Calculations on AgCsO (space group I4/mmm) with r²SCAN+rVV10 yield a volume per atom of 26.2 Å^3/atom. Measurements on it find a volume of 26.96 Å³/atom (diffraction).

With DFT (LDA), we obtain for a neutral vacancy on the magnesium sublattice in Mg3O4Zn (space group Pm-3m) (32-atom supercell, referenced to the pure elements) (remark: doubtful: it includes the strain energy of another functional's geometry) a defect formation energy of 8.52 eV.

With WC, we obtain for an Al2As3In(11-20) slab (space group P3m1) (film thickness 6.2 Å) an ionisation energy of 5.17 eV.

With DFT-PBEsol, we obtain for the (11-20) surface of SnGe3 (space group R3m) (8.4 Å film, hydrogen-capped) an ionisation energy of 4.45 eV.

Calculations on the (100) surface of MnFe6 (space group C2/m) (4.4 Å film) with DFT-PBE yield a surface energy σ of 2.66 J/m².

With DFT-PBE, we obtain for a neutral vacancy on the gallium sublattice in zinc-blende gallium antimonide (32 atoms per supercell) (remark: doubtful) a total spin magnetic moment of the cell of 0.036 μB and a largest atomic spin magnetic moment of 0.001 μB.

Calculations on a Co2Ge2La(100) slab (space group I4/mmm) (film thickness 4.0 Å) with PET-OMat-S (machine-learned potential) yield a surface energy σ of 1.25 J/m².

With HSE06@PBE, we obtain for a neutral vacancy on the selenium sublattice in 2H-zinc selenide (36 atoms per supercell) a calculated widest DOS gap near the Fermi level E_F of 2.614 eV and a calculated HOMO-LUMO energy gap ΔE_HL of 2.614 eV. In experiments on undoped ZnSe (wurtzite, P63mc), the band gap is 2.83 eV.

With HSE06@PBE, we obtain for a two-dimensional (2D) nanosheet of 4H-tin disulfide (5 monolayers) a calculated band-gap energy of 1.99 eV. Experiment gives bulk SnS2 (4-layer polytype, P63mc) a band gap of 2.22 eV (optical absorption).

Calculations on the (100) facet of HfTiO4 (hafnium titanate) (space group P-421m) (film thickness 4.8 Å) with DFT-PBE yield a conduction band minimum below the vacuum level of 4.15 eV.

Calculations on a sheet of Sc6Se3Te2S4 with HSE03 (remark: doubtful: it includes the strain energy of another functional's geometry) yield a ΔE_mix vs. isostructural 2D Sc2SeTe2 and 2D Sc2SeS2 of 29.47 meV/atom.

Calculations on GaInSe4Tl2 (space group I-42m) with MACE-MPA-0 (machine-learned potential) yield a highest Γ-point phonon frequency of the simulation cell of 229.3 cm-1 and an E_mix (ref. TlInSe2 and TlGaSe2, both I4/mcm) of -0.437 meV/atom.

With DFT-PBE, we obtain for CsMn2P2 (space group I4/mmm) an a of 3.818 angstrom, a lattice constant c of 14.81 angstrom, a density ρ of 4.686 g cm⁻³, an average distance from each atom to its closest neighbor of 2.554 angstrom and a shortest interatomic distance of 2.280 angstrom. Experimentally, it has a = 4.098, c = 14.215 Å (diffraction).

Calculations on a sheet of LiSbO2 (space group P4mm) (2 layers) with rev-vdW-DF2 yield a cleaving energy of 0.22 J/m².

With DFT-PBEsol, we obtain for CuPt-ordered AsGa2Sb (space group R3m) a volume per atom of 25.6 Å^3/atom.

With DFT-PBEsol, we obtain for the (110) surface of rock-salt YN (space group Fm-3m) (15.6 Å film) (remark: doubtful: it includes the strain energy of another functional's geometry) a surface energy σ of 2.34 J/m².

With PET-MAD-S 1.6 (machine-learned potential), we obtain for a rock-salt sodium chloride(001) slab (space group Fm-3m) (film thickness 5.6 Å) a surface energy σ of 0.19 J/m². In the lab, it shows a surface energy of 0.3 J/m² ((001) face, extrapolated to 0 K, cleavage or contact angle).

Calculations on an Al3Zn(111) slab (space group Pm-3m) (film thickness 9.3 Å) with DFT-PBEsol yield a work function Φ of 3.94 eV.

With DFT (LDA), we obtain for a two-dimensional (2D) nanosheet of GeC (germanium carbide) (space group P-6m2) (3 monolayers) an ionisation energy of 5.18 eV.

With DFT-r2SCAN, we obtain for a neutral oxygen interstitial defect in NiAs-type CuSn (32 atoms per supercell) a D(E) averaged from about 0.4 eV below to about 0.4 eV above E_F of 0.301 states/eV per atom.

With MS2, we obtain for KNa3H4 (space group Pm-3m) (remark: doubtful: it includes the strain energy of another functional's geometry) an E_mix (ref. NaH and KH, both Fm-3m) of 54.55 meV/atom.

Calculations on a neutral vacancy on the aluminum sublattice in CoAl (cobalt aluminide) (space group R-3m) (32-atom cell, Al-rich growth conditions) with SevenNet-l3i5 (machine-learned potential) yield a defect formation energy of 2.37 eV.

Calculations on Ga2InSSe2 (space group Cm) with PBE+D3(BJ) yield an a of 16.20 angstrom, a b-axis length of 3.798 angstrom, a lattice constant c of 11.84 angstrom, a density ρ of 4.898 g cm⁻³, an average distance from each atom to its closest neighbor of 2.442 angstrom and a ∠(a, c) of the conventional cell of 124.3 °.

Calculations on Ge5SiSn2 (space group Cm) with DFT-PBE yield a D(E) averaged from about 0.4 eV below to about 0.4 eV above E_F of 0.093 states/eV per atom and an E_mix (ref. SnSi3 and SnGe3, both R3m) of 4.652 meV/atom.

Calculations on neutral interstitial silicon in ZnSiN2 (zinc silicon nitride) (space group P3m1) (36-atom supercell, referenced to the pure elements) with PET-OMat-S+D3(BJ) (machine-learned potential) yield a defect formation energy of 3.69 eV.

Calculations on a ferroelectric orthorhombic zirconia(100) slab (film thickness 7.9 Å) with DFT-PBE yield a conduction band minimum below the vacuum level of 3.73 eV. Experimentally, ZrO2 (phase not stated) has an electron affinity of 2.4 eV.

Calculations on a niobium dopant on a hafnium site in HfS4Sn (space group P-3m1) (on 1 of 4 sublattice sites) with r²SCAN+D3(BJ) yield an a of 3.614 angstrom, a lattice constant c of 11.78 angstrom, an average distance from the dopant site to its 6 nearest neighbors of 2.504 angstrom and a ΔV/V (per-atom volumes) of -1.624 %.

With DFT-PBEsol, we obtain for PdPt3S3Te (space group Pm) an a of 6.278 angstrom, a b-axis length of 3.590 angstrom, a lattice constant c of 7.147 angstrom and a ∠(a, c) of the conventional cell of 90.51 °.

Calculations on the (010) surface of TaNSe (space group P21/c) (11.5 Å film) with DFT-PBEsol yield a surface energy σ of 0.90 J/m².

Calculations on Y2ScIn3AlGaN8 (space group Cm) with PET-OMAD-S (machine-learned potential) yield an isotropic shear modulus μ (Hill approximation) of 91.69 GPa, a Young's modulus (Voigt–Reuss–Hill average) of 234.8 GPa, a highest Γ-point phonon frequency of the simulation cell of 617.5 cm-1, a Poisson's ratio (Hill) of 0.281, a longitudinal wave speed c_L in a polycrystal of 6.665 km s⁻¹ and an aggregate shear-wave velocity V_S of 3.680 km s⁻¹.

With DFT-PBE, we obtain for a neutral carbon interstitial defect in LaZn2 (space group Fd-3m) (24-atom cell, Zn-rich growth conditions) (remark: doubtful) a defect formation energy of 1.93 eV.

Calculations on an InN2Sc(110) slab (space group P4/mmm) (film thickness 4.6 Å) with MACE-MPA-0 (machine-learned potential) yield a surface energy σ of 0.92 J/m².